Computed values

Task: estimate the HSEsol result for LaHfAs (P4/nmm).
Answer: cell volume per atom 23.7 A^3/atom

Task: estimate the MS-PBEl result for CaTiO₃ (calcium titanate) (R-3).
Answer: cell volume per atom 12.5 A^3/atom
Experiment gives CaTiO3 (Pnma) a volume of 11.18 Å³/atom (298 K, diffraction).

Q: What does r2SCAN give for BeZnSe₂ (Pna2₁) (under 3 GPa)?
A: The cell volume per atom is 19.0 A^3/atom.

Task: estimate the r²SCAN+SOC result for LaGaSi (Pmmm).
Answer: cell volume per atom 22.5 A^3/atom

Q: What does SevenNet-0 (machine-learned potential) give for TiGaSi (Cmcm) (biaxial ε∥ = -1.2%, (001) plane)?
A: The cell volume per atom is 15.0 A^3/atom.

Task: estimate the r²SCAN+D4 result for Cu₂ZnSiS₄ (copper zinc silicon sulfide) (Pc) (biaxial ε∥ = +1.5%, (001) plane).
Answer: cell volume per atom 18.0 A^3/atom
Measurements on unstrained Cu2ZnSiS4 (Pmn21) find a volume of 18.26 Å³/atom (296 K, diffraction).

Task: estimate the r²SCAN+SOC result for NiPt5Cu4Ga2 (C2/m).
Answer: cell volume per atom 13.4 A^3/atom

Task: estimate the PET-MAD-S 1.6 (machine-learned potential) result for LiAgAl₂Se₄ (I-4).
Answer: cell volume per atom 23.9 A^3/atom

Q: What does PET-MAD-S 1.6 (machine-learned potential) give for Na2Ba2BiSb (P-4m2)?
A: The cell volume per atom is 42.3 A^3/atom.

Q: What does HSE06+D3(BJ) give for RbTaOI₂Br₂ (C2)?
A: The cell volume per atom is 29.6 A^3/atom.

Q: What does MS1 give for ZnInAlSe₂S₂ (C2)?
A: The cell volume per atom is 24.8 A^3/atom.

Q: What does PET-OMat-S (machine-learned potential) give for Al2Tl2SSe3 (P3m1) (-1% biaxial strain in the (0001) plane)?
A: The cell volume per atom is 23.3 A^3/atom.

Task: estimate the r2SCAN result for Ge₅C (I-4m2).
Answer: cell volume per atom 18.9 A^3/atom

Task: estimate the r2SCAN result for Sc₂Ru₂Al (Immm) (biaxial ε∥ = +0.8%, (001) plane).
Answer: cell volume per atom 17.7 A^3/atom

Q: What does MACE-MPA-0 (machine-learned potential) give for Ti4PAsBiSb (P2/m) (+3% biaxial strain in the (001) plane)?
A: The cell volume per atom is 19.7 A^3/atom.

Q: What does PBEsol+D3(BJ) give for BeZn₃S₄ (P-43m)?
A: The cell volume per atom is 17.4 A^3/atom.